We ran MS2 on rhombohedral intermetallic Nb7Co6 (R-3m, No. 166) (uniaxial ε_[0001] = +1%, ε⊥ = 0) and found that its density of states within about 0.4 eV of the Fermi energy is 0.974 states/eV per atom. We ran PBE+U on orthorhombic intermetallic EuRh2Sn4 (Cmcm, No. 63) and found that its E_form is -0.6 eV atom⁻¹. We ran r2SCAN on hexagonal ZrNbN2 (zirconium niobium nitride) (P-6m2, No. 187) ((0001) biaxial strain, ε = +1.5%) and found that its volume per atom is 12 Å^3/atom. We ran PET-OMAD-S (machine-learned potential) on orthorhombic Al3 B5 C1 (Amm2, No. 38) ((001) biaxial strain, ε = +3%) and found that its strain energy per atom is 19.70 meV per atom and its mean in-plane stress (negative in compression) is 11.65 GPa. We ran SCAN on marcasite CrSb2 and found that its density of states within about 0.2 eV of the Fermi energy is 0.304 states/eV per atom, its spin polarisation near the Fermi level is -31.33 % and its maximum site-projected spin moment is 3.130 μB. In the lab, it shows an ordered moment of 1.9 μB (orthorhombic marcasite, for Cr, neutron diffraction). When orthorhombic OsMnO4 (osmium manganese oxide) (Cmmm, No. 65) is calculated with rSCAN (remark: doubtful: it includes the strain energy of another functional's geometry), the E_form is -1.5 eV atom⁻¹. When CuGaTe2 (I41/amd) is calculated with HSE06, the calculated band gap is 0.0 eV. Measurements on CuGaTe2 (chalcopyrite, I-42d) find a band gap of 1.2 eV (300 K). We ran PET-OMAD-S (machine-learned potential) on fcc ScH2 ((001) biaxial strain, ε = +1%) and found that its volume per atom is 9 Å^3/atom. In the lab, unstrained ScH2 (Fm-3m) shows a volume of 9.12 Å³/atom (diffraction).